Computed values

1. ScZn2Si [P4/mmm]: optB86b-vdW V/N 15.8 Å3/atom
2. delafossite AgInO2 [R-3m]: PET-OMat-S+D3(BJ) (machine-learned potential) V/N 15.0 Å3/atom; vs experimental value: volume 14.63 Å³/atom (diffraction)
3. Mg2ScPd3 [P4/mmm]: MACE-MPA-0 (machine-learned potential) V/N 16.8 Å3/atom
4. wurtzite BP: r2SCAN meta-GGA V/N 11.6 Å3/atom; vs experimental value: BP (F-43m): volume 11.77 Å³/atom (diffraction)
5. In2AlGaSe4 [P1]: PET-OMat-S (machine-learned potential) V/N 29.4 Å3/atom
6. BaCa2LaNi [P4/mmm]: DFT (PBEsol) V/N 35.3 Å3/atom
7. Ta2WSi2 [P4/mbm]: mBEEF V/N 14.8 Å3/atom
8. Ti2WC2 [R3m]: OFR2 V/N 11.5 Å3/atom
9. KNa3TiS4 [P-43m]: r2SCAN meta-GGA V/N 31.8 Å3/atom
10. YNi3Zn2 [P6/mmm]: HSE06 hybrid DFT V/N 14.7 Å3/atom
11. MgY2O4 [Imma]: r2SCAN+D3(BJ)-ATM V/N 13.9 Å3/atom
12. B2PSb [R3m], uniaxially strained by +1% along [11-20]: DFT (PBEsol) V/N 14.7 Å3/atom
13. ZrTiTe4 [P2/m]: DFT-LDA V/N 27.0 Å3/atom
14. ZnCuO2 [P4/mmm]: r2SCAN+rVV10 V/N 9.4 Å3/atom
15. RbO [Cmce]: r2SCAN+D3(BJ)-ATM V/N 21.7 Å3/atom
16. ordered Hf0.5Ti0.5Zn [Fm-3m]: vdW-DF3-opt1 V/N 16.1 Å3/atom
17. LaAuGa6 [P4/mmm]: PET-OMat-S (machine-learned potential) V/N 20.4 Å3/atom
18. orthorhombic LaInO3, uniaxially strained by -0.75% along [100]: r2SCAN0 V/N 13.8 Å3/atom; vs experimental value: unstrained LaInO3 (Pnma): volume 13.97 Å³/atom (295 K, diffraction)
19. monoclinic Ba2BiSbO6, uniaxially strained by +1% along [100]: r2SCAN meta-GGA V/N 15.8 Å3/atom; vs experimental value: unstrained Ba2BiSbO6 (C2/m): volume 15.54 Å³/atom (diffraction)
20. Ti3Pd5 [P4/mmm], +1.5% biaxial strain in the (001) plane: HSE06 hybrid DFT V/N 15.5 Å3/atom
21. Zr2TiAu [P4/mmm]: DFT (PBEsol) V/N 19.4 Å3/atom
22. Bi3InS6 [R3m], +3% biaxial strain in the (0001) plane: DFT-LDA V/N 24.1 Å3/atom
23. BeCd3S2Se2 [R3m], -0.5% (10-10) biaxial strain: PET-MAD-S 1.6 (machine-learned potential) V/N 24.0 Å3/atom
24. AlBN2 [Pmn21]: DFT (PBEsol) V/N 8.0 Å3/atom
25. VGeO4 [I-4], uniaxially strained by -1% along [001]: HSE06 hybrid DFT V/N 18.4 Å3/atom
26. MgCdSnS3 [Cm]: r2SCAN meta-GGA V/N 20.9 Å3/atom
27. Hf2ZrSSe5 [Cm], +2% (001) biaxial strain: r2SCAN+D3(BJ) V/N 25.7 Å3/atom
28. Cd4Zn3S6Se [R3m], +0.5% (0001) biaxial strain: DFT (PBEsol) V/N 22.8 Å3/atom
29. YHfPt4Ge2 [P-6m2]: DFT (PBEsol) V/N 17.5 Å3/atom
30. LiCo2Ge [Fm-3m]: PET-OMat-S (machine-learned potential) V/N 11.0 Å3/atom; vs experimental value: volume 11.41 Å³/atom (diffraction)
31. Cd4Zn2Se3STe2 [C2]: r2SCAN+D4 V/N 27.7 Å3/atom
32. zincblende GaN: PBEsol+D3(BJ) V/N 11.2 Å3/atom; vs experimental value: GaN (P63mc): volume 11.52 Å³/atom (diffraction)